Simulation summary

## ordered Na₀.₅Li₀.₅IO₃ in Pc
MACE-MPA-0 (machine-learned potential) results
lowest zone-center optical phonon frequency (negative if imaginary): 18.99 cm^-1

## ZrSi₂N₄ in P2₁/m
PET-OMat-S (machine-learned potential) results
ΔHf: -1.2 eV atom⁻¹

## PdPtTe₄ in P2₁/c, -1.2% uniaxial strain along [001]
PBEsol results
energy relative to the unstrained structure: 0.984 meV/atom
uniaxial stress (tension positive): -0.987 GPa

## ordered In₀.₂Ga₀.₈P₀.₄Sb₀.₆ in R3m
PET-OMat-S (machine-learned potential) results
Voigt–Reuss–Hill shear modulus: 29.83 GPa
E_VRH: 74.80 GPa
second-order elastic constant C11: 95.27 GPa
second-order elastic constant C12: 31.77 GPa
second-order elastic constant C13: 23.76 GPa
second-order elastic constant C33: 106.6 GPa

## Pb₂ScSbO₆ in Fm-3m
PBE results
ΔHf: -1.8 eV atom⁻¹

## AsNbO₄ in P-4m2
PBE results
remark: doubtful: the gap is so narrow that the bands may be crossed or inverted
calculated Eg^dir: 0.928 eV

## Si₂CGe in I-42d, -0.75% biaxial strain in the (100) plane
PBE0@PBE results
calculated Eg^dir: 1.609 eV

## Sc₂H₃P₃O₉ in P6₃/m, -1.5% biaxial strain in the (0001) plane
CHGNet 0.3.0+D3(BJ) (machine-learned potential) results
volume per atom: 13 A^3/atom
measured: unstrained Sc2H3P3O9 (P63/m): volume 13.52 Å³/atom (293 K, diffraction)

## ordered W₀.₂₅Mo₀.₇₅Te₂ in Pmm2
GW (G0W0@PBE) results
calculated band-gap energy: 1.0 eV

## YGaP2 in P-4m2
PET-OMAD-S+D3(BJ) (machine-learned potential) results
remark: without LO-TO splitting
maximum zone-center phonon frequency (no LO-TO splitting): 345 cm^-1

## ordered GaTe₀.₂₅Se₀.₇₅ in P3m1
rVV10 results
volume per atom: 27 A^3/atom

## AlScGaInSe₆ in R3
SevenNet-0 (machine-learned potential) results
bulk elastic modulus: 60 GPa

## ordered Cd₀.₅Hg₀.₅S₀.₇₅Se₀.₂₅ in P3m1
PW91 results
volume per atom: 27 A^3/atom

## ordered Mg₀.₅Cd₀.₅Se₀.₇₅Te₀.₂₅ in Cm
LAK results
volume per atom: 30 A^3/atom

## Co₄MoTi in P-6m2
EAM (force field) results
bulk elastic modulus: 163 GPa

## B₅Al₃N₈ in P3m1
PBEsol results
calculated band-gap energy: 3.7 eV

## AlGaInP₃ in P3m1
TASK results
hole conductivity effective mass (directional harmonic mean): 0.307 m_0

## ordered Sn₀.₂₅Ge₀.₇₅ in R3m, +3% shear strain between [0001] and [1-100]
GFN1-xTB (tight binding) results
energy relative to the unstrained structure: 1.881 meV/atom
tangential stress: 0.729 GPa

## ScGe₂TaO₈ in I-4
MACE-MPA-0 (machine-learned potential) results
volume per atom: 10 A^3/atom

## ordered Ba₀.₅Sr₀.₅TiO₃ in Pmm2, -0.5% biaxial strain in the (100) plane
PET-OMat-S+D3(BJ) (machine-learned potential) results
remark: doubtful: the cells may differ in a second way, such as a distortion that only some of them made, so their differences needn't come from the stated change
volume per atom: 13 A^3/atom

## CoKO₂ in I-42d
PBE results
volume per atom: 15 A^3/atom
measured: CoKO2 (P4/nmm): volume 14.36 Å³/atom (diffraction)

## Ti₂CN in P4/mmm, -1% uniaxial strain along [100]
GFN1-xTB (tight binding) results
energy relative to the unstrained structure: 0.843 meV/atom
uniaxial stress (tension positive): -3.274 GPa

## ordered CdS₀.₂₅Se₀.₅Te₀.₂₅ in P3m1
PBEsol results
remark: without LO-TO splitting
maximum zone-center phonon frequency (no LO-TO splitting): 267 cm^-1

## ordered Mg₀.₂₅Cd₀.₂₅Zn₀.₅O in R3m, +2.25% biaxial strain in the (11-20) plane
PBE+D3(BJ) results
calculated band-gap energy: 0.5 eV